Q: What does DFT-HSE06 give for triclinic ordered Mg0.2Cd0.4Hg0.4O (space group P1)?
A: The hole effective mass (harmonic mean over directions) is 0.520 m0.

Task: estimate the PBEsol+DMFT result for trigonal Al1 Mo1 Si1 (space group P3212).
Answer: largest persistent d-electron local moment in the paramagnet 0.148 μ_B, max. d-shell μ_inst 1.730 μ_B and mass enhancement m*/m 1.109

Q: What does DFT-PBEsol give for monoclinic ordered MoGe0.5Si1.5 (space group C2)?
A: The mean atomic volume is 13.6 Å^3/atom.

Task: estimate the DFT-HSE06 result for cubic Li1 Rb1 Te1 (space group F-43m).
Answer: calculated band gap 2.86 eV

Q: What does DFT-HSE06 give for cubic Bi1 Co4 In4 Sb3 (space group P-43m) (under uniaxial strain of +2% in the [110] direction)?
A: The calculated band gap is 0.00 eV.

Q: What does DFT-HSE06 give for orthorhombic Cu2 Ni1 P4 Pt1 Sr4 (space group Imm2) ((001) plane strained biaxially by -2%)?
A: The mean atomic volume is 20.3 Å^3/atom.

Task: estimate the PBEsol+D4 result for NiAs-type magnesium selenide (space group P63/mmc).
Answer: low-frequency dielectric constant 14.7

Q: What does DFT-r2SCAN give for orthorhombic Ir2 Mg4 Sc3 Y1 (space group Amm2) ((010) plane strained biaxially by -2.25%) (remark: without LO-TO splitting)?
A: The maximum zone-center phonon frequency (no LO-TO splitting) is 272 1/cm.

Q: What does CHGNet 0.3.0 (machine-learned potential) give for zinc-blende SiGe (space group F-43m)?
A: The mean atomic volume is 22.1 Å^3/atom.

Q: What does PET-OMAD-S (machine-learned potential) give for LaRhPdAu (space group Pmmm)?
A: The arithmetic mean of the Voigt and Reuss shear moduli is 46.48 GPa, the Young's modulus (Voigt–Reuss–Hill average) is 123.7 GPa, the Poisson's ratio (Hill) is 0.331, the longitudinal wave velocity of the polycrystalline aggregate is 3.873 km/s, the polycrystalline shear wave velocity is 1.947 km/s and the θ_D from elastic constants is 246.0 K.

Q: What does optB88-vdW give for tetragonal Au2 Ba1 Sn2 (space group I4/mmm)?
A: The mean atomic volume is 27.1 Å^3/atom.
As measured, Au2 Ba1 Sn2 (P4/nmm) has a volume of 25.76 Å³/atom (273 K, diffraction).

Task: estimate the DFT-r2SCAN result for HfZrO4 (space group Pmn21) (+3% uniaxial strain along [100]).
Answer: E_strain 7.193 meV/atom and uniaxial stress (+ tensile, − compressive) 7.525 GPa

Task: estimate the DFT-PBEsol result for Cu2Ag3 (space group Immm) (on the lattice of Au2Ag3).
Answer: DOS within ~0.2 eV of E_F 0.296 states/eV per atom

Task: estimate the DFT-PBEsol result for monoclinic Ag4 Ga4 Sc3 Zr1 (space group C2/m).
Answer: bulk modulus B 100 GPa

Q: What does DFT-PBEsol give for tetragonal C4 Hf1 Nb2 V1 (space group P4/mmm)?
A: The calculated band gap is 0.00 eV.

Task: estimate the DFT (LDA) result for monoclinic Cs1 H1 I1 O1 Rb1 (space group Cm) (remark: doubtful: it includes the strain energy of another functional's geometry).
Answer: ΔH_f -1.61 eV per atom